Simulation summary

Q: What does r2SCAN+rVV10 give for PtSeBr2 (P21/m, monoclinic)?
A: The volume is 25.6 Å3/atom.

Task: estimate the DFT (r2SCAN) result for AuAgSn4 (P2/m, monoclinic).
Answer: volume 25.4 Å3/atom

Task: estimate the hybrid DFT (HSE06) result for Ba2H3Br (P-3m1, trigonal).
Answer: volume 21.9 Å3/atom
In experiments on it, the volume is 21.56 Å³/atom (diffraction).

Q: What does DFT (r2SCAN) give for Rb2MoCl4Br2 (I4/mmm, tetragonal)?
A: The volume is 30.2 Å3/atom.

Task: estimate the DFT (r2SCAN) result for inverse Heusler Fe2CoSi (F-43m).
Answer: volume 10.8 Å3/atom

Task: estimate the MACE-MPA-0 (machine-learned potential) result for KNaTl2Br4 (P2/m, monoclinic).
Answer: volume 35.8 Å3/atom

Q: What does SevenNet-l3i5 (machine-learned potential) give for AgAsF4 (P4/mmm, tetragonal)?
A: The volume is 13.6 Å3/atom.

Q: What does DFT (PBEsol) give for GaScIn2N4 (I4/mmm, tetragonal) (pressure: 8 GPa)?
A: The volume is 11.1 Å3/atom.